Calculated properties

r2SCAN0 gives Cd3PbSeTe3 (space group P3m1, trigonal) (cell parameters taken from Cd3HgSeTe3) a calculated band gap of 1.89 eV. HSE06 hybrid DFT gives Si3GeC4 (space group Amm2, orthorhombic) a calculated band gap of 2.86 eV. WC predicts that AgAlS2 (space group P42/m) (remark: doubtful: it relaxed to a cell whose proportions differ from the given one's by over 8%) has a calculated band gap of 2.75 eV. Measurements on AgAlS2 (chalcopyrite, I-42d) find a band gap of 3.13 eV. HSE06 hybrid DFT predicts that polar orthorhombic ZrO2 (under biaxial strain of +1.5% in the (010) plane) has a calculated band gap of 5.51 eV. Experimentally, unstrained ZrO2 (P21/c) has a band gap of 5.5 eV. HSE06 hybrid DFT gives NbZrW2C4 (space group Imma, orthorhombic) (ordering with Imma symmetry, 46% of pairs unlike) a calculated band gap of 0.00 eV. HSE06 hybrid DFT gives WCoNi2Ge2 (space group P4mm) a calculated band gap of 0.00 eV. MS0 gives NbAu5 (space group Cmmm, orthorhombic) (+2% equibiaxial strain in (001), other strain components zero) a calculated band gap of 0.00 eV. SCAN predicts that OsSe4 (space group C2/m, monoclinic) has a calculated band gap of 0.00 eV. HSE06 hybrid DFT gives Ba2ScBiO6 (space group R-3, rhombohedral) a calculated band gap of 3.64 eV. HSE06 hybrid DFT predicts that CdZnTe2 (space group P4/mmm, tetragonal) has a calculated band gap of 0.00 eV. DFT-LDA predicts that Cd2STe (space group R3m, rhombohedral) has a calculated band gap of 0.00 eV. HISS predicts that Rh2Pd3Pt3 (space group C222, orthorhombic) has a calculated band gap of 0.00 eV.